DFT results

At the PET-OMat-S (machine-learned potential) level, monoclinic KHAs₂O₆ (space group P2₁/c) (biaxially strained by +1.2% in the (100) plane) shows an energy relative to the unstrained cell of 1.113 meV/atom and a mean in-plane stress, positive in tension of 0.631 GPa.

At the r2SCAN level, zinc-blende InP (space group F-43m) (+2.4% shear strain between [110] and [001]) shows a lowest optical phonon at the zone centre (negative if imaginary) of 293.4 cm⁻¹.

According to PBE+D3(BJ), monoclinic TaMoS₄ (space group C2/m) (uniaxial strain ε = -1.5% along [010]) has a longest distance from S to its first shell of neighbours of 2.457 Å and a mean transverse strain of 0.249 %.

According to LDA, rhombohedral B₂NSb (space group R3m) has a formation energy of 0.48 eV/atom.

According to PBE, a 2D form of MoReS₄ has a density of states within about 0.2 eV of the Fermi level of 0.553 states/eV per atom.

At the PBE level, wurtzite GaP (space group P6₃mc) (biaxially strained by +1.5% in the (0001) plane) shows an energy relative to the unstrained cell of 4.969 meV/atom and a mean in-plane stress, positive in tension of 2.636 GPa.

At the LAK level, tetragonal RuRhAl (space group I4mm) (at the lattice parameters of RuCuAl) shows a density of states within about 0.2 eV of the Fermi level of 1.187 states/eV per atom and a mean Fermi velocity of 2.616 10⁵ m/s.

According to r2SCAN, Ag2Se (space group Fm-3m) has a shear modulus (Hill average) of 3.63 GPa, a Young's modulus (Hill average) of 10.69 GPa, an elastic constant C11 of 66.58 GPa, an elastic constant C12 of 63.57 GPa, an elastic constant C44 of 6.46 GPa and a Poisson's ratio (Hill average) of 0.472.

At the SevenNet-0 (machine-learned potential) level, trigonal Al₄PN₂Sb (space group P3m1) shows a volume of 15.9 Å³/atom.

According to rev-vdW-DF2, MoPI (space group P-6m2) has a magnetic moment of 0.35 μB/atom.

According to PBE+D3(BJ), trigonal In₂Ga₂SSe₃ (space group P3m1) (uniaxial strain ε = -1% along [11-20]) has an energy relative to the unstrained cell of 0.569 meV/atom and a uniaxial stress, positive in tension of -0.700 GPa.

According to PBEsol, cation-ordered wurtzite Zn₃WN₄ (biaxially strained by -3.6% in the (100) plane) has a lattice constant a of 6.734 Å, a lattice constant b of 5.418 Å, a lattice constant c of 5.115 Å, a density of 7.759 g/cm³, a mean distance to the nearest neighbour of 1.914 Å and a shortest distance from W to its first shell of neighbours of 1.854 Å. Experimentally, Zn3WN4 (Pmn21) has a = 6.56, b = 5.681, c = 5.324 Å (synchrotron powder XRD, on the paper's own axes).

According to PBE, monoclinic YGaAl₄N₆ (space group Cm) (+1% (001) biaxial strain, out-of-plane dimension fixed) (remark: doubtful) has a hole mass (harmonic mean over directions) of 2.215 m_e.

According to r2SCAN+D4, bcc Na has a volume of 38.5 Å³/atom. In experiments on it, the volume is 39.49 Å³/atom (293 K, diffraction).

At the PBEsol level, monoclinic HfZrV₄N₆ (space group C2/m) shows a formation energy of -1.39 eV/atom.

At the rigid-ion Morse (force field) level, orthorhombic SrZrO₃ (space group Pnma) (+2.25% (001) biaxial strain, out-of-plane dimension fixed) shows an energy relative to the unstrained cell of 15.64 meV/atom and a mean in-plane stress, positive in tension of 7.541 GPa.

At the rigid-ion Morse (force field) level, tetragonal MgZn₂O₃ (space group I-4m2) (biaxially strained by +2.4% in the (001) plane) shows an energy relative to the unstrained cell of 2.575 meV/atom and a mean in-plane stress, positive in tension of 1.341 GPa.

At the PW91 level, hexagonal Mn₃Cu₃Sn₂ (space group P-6m2) shows a density of states at the Fermi level of 0.869 states/eV per atom, a spin polarisation near the Fermi level of -57.13 % and a largest spin moment on one atom of 2.551 μB.

At the PET-OMAD-S (machine-learned potential) level, hexagonal LiCuSb (space group P6₃mc) shows a shear modulus (Hill average) of 24.17 GPa, a Young's modulus (Hill average) of 64.67 GPa, an elastic constant C11 of 114.6 GPa, an elastic constant C12 of 53.70 GPa, an elastic constant C13 of 45.51 GPa and an elastic constant C33 of 86.52 GPa.

At the optB88-vdW level, Hf2Rh (space group I4/mcm) (remark: without LO-TO splitting) shows a highest zone-center phonon of 218 cm-1.

According to PBEsol+D3(BJ), tetragonal LiInO₂ (space group I4₁/amd) (+3% (001) biaxial strain, out-of-plane dimension fixed) (remark: doubtful) has a hole mass (harmonic mean over directions) of 1.377 m_e.

According to LAK, rhombohedral Bi₂PbSnO₆ (space group R-3) (remark: doubtful: it includes the strain energy of another functional's geometry) has a formation energy of -1.51 eV/atom.

At the HSE06@PBE level, orthorhombic Rb₂PbO₃ (space group Cmcm) (uniaxial strain ε = -0.8% along [100]) shows a calculated smallest direct gap of 2.832 eV.

According to PBE+D3(BJ), rhombohedral Al₂B₂N₃As (space group R3m) (at p = 3 GPa) has a calculated band gap of 0.00 eV.